First-principles data

[DFT-PBE] CaF2-type PtAl₂: N(E) within ~0.2 eV of E_F = 0.398 states/eV per atom, mean Fermi velocity ⟨v_F⟩ = 9.893 10⁵ m/s
[PW91] O3-NaScO₂: calculated bandgap energy = 4.05 eV
[PET-OMat-S (machine-learned potential)] GaBP₂ (P4̄m2): formation energy per atom = -0.20 eV/atom
[DFT (r2SCAN)] TiAg (P4/nmm): mean atomic volume = 16.9 Å3/atom [measured: TiAg (P4/mmm): volume 17.17 Å³/atom (diffraction)]
[DFT (r2SCAN)] cubic BAs, [110] axis strained uniaxially by -2.25%: calculated bandgap energy = 1.12 eV [measured: unstrained BAs (zincblende, F-43m): band gap 1.82 eV]
[DFT (LDA)] rock-salt CdO: mean atomic volume = 12.6 Å3/atom [measured: volume 12.94 Å³/atom (diffraction)]
[PBE+D3] K2Te (Fm-3m), +1% biaxial strain in the (001) plane: average electron effective mass = 0.30 mₑ
[DFT-PBEsol] ordered HgS₀.₅Se₀.₅ (P3m1): mean atomic volume = 27.2 Å3/atom
[r2SCAN+D3(BJ)] GaAl2P3 (I-4m2), -0.8% uniaxial strain along [001]: mean atomic volume = 20.3 Å3/atom
[DFT-PBEsol] epsilon-HfH₂ (I4/mmm), +0.8% equibiaxial strain in (001): N(E) within ~0.2 eV of E_F = 0.156 states/eV per atom, mean Fermi velocity ⟨v_F⟩ = 5.306 10⁵ m/s, free-carrier plasma energy averaged over all directions = 4.062 eV, free-carrier plasma energy in the ab plane = 4.028 eV, Drude ħω_p (c-axis component) = 4.129 eV, bulk resistivity × MFP, directional mean = 19.14 10⁻¹⁶ Ω m²
[PET-MAD-S 1.6 (machine-learned potential)] ordered Sc₀.₅Al₀.₅N (P4/mmm), [110] axis strained uniaxially by +3.6%: ΔE vs. the undeformed cell = 12.46 meV atom⁻¹, uniaxial stress (+ tensile, − compressive) = 10.40 GPa
[PET-MAD-S 1.6 (machine-learned potential)] BAl₂P₂As (P3m1): formation energy per atom = -0.40 eV/atom